Calculated properties

We ran r2SCAN+rVV10 on HfPd2Se6 in #12 (-1% biaxial strain parallel to (010)) and found that its calculated energy band gap is 0.00 eV.
We ran HSE06 on LaTlS2 in #166 (constrained to the ErTlS2 lattice) and found that its calculated energy band gap is 2.09 eV.
When Cd2Hg3S5 in #160 (+2.4% [1-100] uniaxial strain) is calculated with SOGGA, the strain energy per atom is 2.003 meV atom⁻¹ and the uniaxial stress (tension positive) is 1.161 GPa.
When C20H14N2 in P-1 (at 2 GPa) is calculated with vdW-DF2, the electron effective mass is 2.77 m0.
We ran r2SCAN+D3(BJ) on selenium disulfide in #194 and found that its formation energy from the elements is 0.56 eV atom⁻¹.
We ran LAK on Y2ZrIr3 in #123 (-2% biaxial strain parallel to (001)) (remark: doubtful) and found that its near-Fermi-level density of states (DOS, window half-width ≈ 0.2 eV) is 0.328 states/eV per atom.
We ran SevenNet-0 (machine-learned potential) on VCu2Ge in #139 (uniaxial ε_[110] = +2%, ε⊥ = 0) and found that its strain energy per atom is 4.092 meV atom⁻¹ and its uniaxial stress (tension positive) is 4.844 GPa.
When NbWFe2Co8 in P-4m2 is calculated with MACE-MPA-0 (machine-learned potential), the atomic volume is 12.1 Å3/atom.
We ran r2SCAN on La4Ge2SSe in #74 (Imma site ordering, fraction of unlike pairs = 62%) and found that its ΔE relative to the P2/m configuration is -7.193 meV atom⁻¹.
In the lab, ZnTe (F-43m) at ambient pressure shows a volume of 28.08 Å³/atom (diffraction). When zinc telluride in #194 (at p = 4 GPa) is calculated with vdW-DF-C09, the atomic volume is 26.5 Å3/atom.
We ran rVV10 on C8H10N2O3 in #9 (at p = 4 GPa) and found that its calculated energy band gap is 2.27 eV.
We ran LDA on Pb2Hf2ZrO8 in #12 (remark: doubtful: it includes the strain energy of another functional's geometry) and found that its formation energy from the elements is -3.02 eV atom⁻¹.
When BaLuCuS3 in #63 is calculated with mBEEF, the calculated energy band gap is 1.61 eV.
When Zn2SiSe4 in I-42d is calculated with vdW-DF-cx, the atomic volume is 22.9 Å3/atom.
When Hf4VC2N3 in #107 is calculated with HSE06 (remark: doubtful: it includes the strain energy of another functional's geometry), the formation energy from the elements is -1.32 eV atom⁻¹.
When Ga2S2Te in #109 (-0.5% [100] uniaxial strain) is calculated with r2SCAN (remark: doubtful), the electron effective mass is 0.42 m0.
Experiment gives unstrained CuFeO2 (delafossite, rhombohedral, R-3m) a saturation moment per atom of 1.25 μB (powder, in a saturating field, 8 K, pulsed-field magnetization). We ran HSEsol on cuprous ferrite in #12 (+2.4% biaxial strain parallel to (001)) and found that its magnetization M is 0.00 μ_B/atom.
We ran HSE06 on Ta3Cr4 in #139 and found that its near-Fermi-level density of states (DOS, window half-width ≈ 0.2 eV) is 0.667 states/eV per atom.
We ran PBEsol on CrAl in #141 and found that its density is 4.725 g/cm³, its mean nearest-neighbour distance is 2.489 Å, its unit cell dimension a is 3.511 Å, its unit-cell parameter c is 18.01 Å and its avg. NN distance at the Al site (2 neighbors) is 2.489 Å.
We ran SevenNet-l3i5 (machine-learned potential) on La2BiAsO4Te2 in #38 and found that its lowest optical phonon frequency at Γ (imaginary shown as negative) is -76.69 cm⁻¹.
When MgIn2SnAs4 in #5 is calculated with HSE06, the density is 4.994 g/cm³ and the mean nearest-neighbour distance is 2.613 Å.
We ran HSE06 on TiNbRh6Ga4 in #65 and found that its calculated energy band gap is 0.00 eV.
When HfVPd10 in #12 is calculated with BEEF-vdW, the magnetization M is 0.12 μ_B/atom.
When Li2BeSnSe4 in I-4 is calculated with HSE06, the atomic volume is 22.9 Å3/atom.